Simulation summary

Task: estimate the MACE-MPA-0+D3(BJ) (machine-learned potential) result for Be2Ge2PAs3 [C2, #5].
Answer: average volume per atom 18.9 Å3/atom

Task: estimate the Stillinger-Weber (force field) result for Cd2Hg3Se2S3 [Cm, #8].
Answer: average volume per atom 26.1 Å3/atom

Task: estimate the PET-OMat-S (machine-learned potential) result for rock salt CoO [Fm-3m, #225].
Answer: average volume per atom 9.9 Å3/atom
As measured, it has a volume of 9.71 Å³/atom (diffraction).

Q: What does PET-MAD-S 1.6+D3(BJ) (machine-learned potential) give for WSSe [P-6m2]?
A: The average volume per atom is 19.3 Å3/atom.

Task: estimate the PET-MAD-S 1.6 (machine-learned potential) result for Ti3V2Al [Cmmm, #65] (remark: doubtful: it relaxed to a cell whose proportions differ from the given one's by over 8%).
Answer: average volume per atom 15.5 Å3/atom

Q: What does HSE06+D3 give for Sn3GeSSe7 [Cm, #8]?
A: The average volume per atom is 25.4 Å3/atom.

Task: estimate the PET-OMat-S (machine-learned potential) result for Pt3Sn [P6_3/mmc, #194].
Answer: average volume per atom 16.7 Å3/atom
When Pt3Sn (Pm-3m) is measured, the volume is 16.00 Å³/atom (diffraction).

Task: estimate the r²SCAN+rVV10 result for ZrNbMo2Cr4C4 [I4mm].
Answer: average volume per atom 11.4 Å3/atom

Task: estimate the HSE06 result for Zr6RuTeSe [P-6].
Answer: average volume per atom 20.5 Å3/atom

Q: What does r²SCAN give for CsK3Sc4Te8 [Imm2, #44]?
A: The average volume per atom is 33.7 Å3/atom.

Task: estimate the PET-OMAD-S (machine-learned potential) result for Ba5Se4Te [I4/m, #87].
Answer: average volume per atom 36.6 Å3/atom

Task: estimate the r²SCAN+rVV10 result for AlOCl [Pca21].
Answer: average volume per atom 18.4 Å3/atom
Experimentally, AlOCl (Pmmn) has a volume of 16.71 Å³/atom (diffraction).